Within RPBE, D0a Ni3Nb is found to have a density of electronic states g(E) within roughly 0.2 eV on either side of the Fermi level of 0.645 states/eV per atom.

Within MS2, the indium gold oxide InAu3O2 [#166] is found to have a density of electronic states g(E) within roughly 0.2 eV on either side of the Fermi level of 0.021 states/eV per atom.

ordered W0.5Mo0.5 [#65] (+0.8% biaxial strain parallel to (100)) was studied in DFT (LDA), where its density of electronic states g(E) within roughly 0.2 eV on either side of the Fermi level equals 0.557 states/eV per atom, its Fermi velocity averaged over the Fermi surface equals 7.836 10⁵ m/s, its ΔE vs. the undeformed cell equals 3.183 meV atom⁻¹ and its average of the two in-plane principal stresses (tension taken as positive) equals 4.569 GPa.

Within DFT-PBE, intermetallic Fe6GaSn [#187] (ferromagnetic configuration) is found to have a density of electronic states g(E) within roughly 0.2 eV on either side of the Fermi level of 0.531 states/eV per atom, an electron spin polarization in an energy window around EF of -23.84 % and a largest atomic spin magnetic moment of 2.168 μ_B.

MnFe6Co [P4/mmm] was studied in DFT-PBE, where its density of electronic states g(E) within roughly 0.2 eV on either side of the Fermi level equals 0.850 states/eV per atom, its electron spin polarization in an energy window around EF equals 27.12 %, its GH equals 95.02 GPa, its E_Hill equals 245.1 GPa, its elastic stiffness c11 equals 274.1 GPa and its elastic stiffness c12 equals 150.7 GPa.

When Ni (Fm-3m) is measured, the ordered moment is 0.62 μB (for Ni, neutron scattering). Ni [Im-3m] was studied in PW91, where its density of electronic states g(E) within roughly 0.2 eV on either side of the Fermi level equals 1.693 states/eV per atom, its Fermi velocity averaged over the Fermi surface equals 2.630 10⁵ m/s, its electron spin polarization in an energy window around EF equals -65.58 % and its largest atomic spin magnetic moment equals 0.579 μ_B.

intermetallic Fe4Co3Ni [#139] (+2.4% biaxial strain parallel to (100)) was studied in LDA (VWN), where its density of electronic states g(E) within roughly 0.2 eV on either side of the Fermi level equals 1.161 states/eV per atom, its electron spin polarization in an energy window around EF equals -72.28 % and its largest atomic spin magnetic moment equals 2.765 μ_B.

Si4Ge3C [#215] was studied in DFT-PBE (remark: doubtful), where its density of electronic states g(E) within roughly 0.2 eV on either side of the Fermi level equals 0.048 states/eV per atom.

Within DFT (LDA), ordered NiSi0.75Ge0.25 [#6] (-2.4% biaxial strain parallel to (010)) is found to have a density of electronic states g(E) within roughly 0.2 eV on either side of the Fermi level of 0.245 states/eV per atom.

Within DFT-PBEsol, intermetallic TiWNb3Ru5 [#6] is found to have a density of electronic states g(E) within roughly 0.2 eV on either side of the Fermi level of 0.669 states/eV per atom.

Within RPBE+D3, the lithium zinc boride LiZnB2 [#187] (P = 6 GPa) is found to have a density of electronic states g(E) within roughly 0.2 eV on either side of the Fermi level of 0.142 states/eV per atom.

white tin (tin) (-2% biaxial strain parallel to (001)) was studied in revTPSS, where its density of electronic states g(E) within roughly 0.2 eV on either side of the Fermi level equals 0.440 states/eV per atom and its Fermi velocity averaged over the Fermi surface equals 13.17 10⁵ m/s.

Within DFT-PBEsol, beta-nickel diarsenide (+2.4% biaxial strain parallel to (001)) is found to have a density of electronic states g(E) within roughly 0.2 eV on either side of the Fermi level of 0.422 states/eV per atom, a ΔE vs. the undeformed cell of 11.08 meV atom⁻¹ and an average of the two in-plane principal stresses (tension taken as positive) of 4.431 GPa.

Within LAK, GeCPb6 [#8] is found to have a density of electronic states g(E) within roughly 0.2 eV on either side of the Fermi level of 0.405 states/eV per atom.

ordered Sn0.5Ge0.5 [#186] was studied in DFT (r2SCAN) (remark: doubtful), where its density of electronic states g(E) within roughly 0.2 eV on either side of the Fermi level equals 0.017 states/eV per atom.

Within r²SCAN+D3(BJ), the barium mercury tin oxide BaHg2SnO5 [#156] (at the lattice parameters of PbHg2SnO5) is found to have a density of electronic states g(E) within roughly 0.2 eV on either side of the Fermi level of 0.425 states/eV per atom.